SnPd7 (Fm-3m); r²SCAN; 400–700 nm absorption cross section per volume of a sphere in water in the small-particle limit 18 μm²/μm³; 700–1350 nm absorption cross section per volume of a sphere in water in the small-particle limit 3.8 μm²/μm³
Mg8InGa2 (P-1); r²SCAN; real relative permittivity (n² − k²) at 633 nm -35; imaginary part of the dielectric constant at a wavelength of 633 nm 20
HfMn2Se6 (C2/m); HSE; calculated bandgap energy 0.34 eV
GaPdZr (P-6m2); r²SCAN; resistivity × MFP, worst axis 24.8 ×10⁻¹⁶ Ω m²
PdMo6Te6 (C2); HSE; calculated bandgap energy 0.00 eV
Fe2LaCaO6 (Pmn2_1); r²SCAN+U; bulk-to-shear modulus ratio 2.25; speed of sound (longitudinal) 7.08 km s⁻¹; transverse sound velocity 3.74 km s⁻¹; mean sound velocity v_m 4.18 km s⁻¹; Debye temperature 552 K; minimum lattice thermal conductivity 1.6 W/(m·K)
Ru3Al2Si3 (P-1); HSE; calculated direct band gap 0.60 eV; calculated fundamental gap including spin–orbit effects 0.60 eV; calculated smallest same-k valence-to-conduction gap with SOC 0.60 eV
Sc6BBi2 (Fm-3m); r²SCAN; Fermi-level DOS including spin-orbit effects 0.64 per eV per atom
Hg3TlAs2Cl3 (Pbcm); r²SCAN+rVV10; volume 26.2 Å^3/atom; vs experiment: volume = 26.42 Å³/atom (diffraction)
Ni2TaTeSe2 (P2_1/m); r²SCAN+rVV10; DOS at E_F 0.43 per eV per atom
Y8C3OSe4 (R-3m); r²SCAN; V_zz at the C nucleus -0.29 ×10²¹ V/m²; asymmetry parameter of the electric field gradient at C 0.27; V_zz at the O nucleus -0.30 ×10²¹ V/m²; asymmetry parameter of the electric field gradient at O 0.00; O quadrupolar coupling magnitude 0.186 MHz; highest pure quadrupole resonance frequency of oxygen 0.056 MHz
Zn16IrY2 (R3m); r²SCAN; lightness (L*) 80; a* 1; b* (CIELAB color) -1; CIELAB chroma C* 1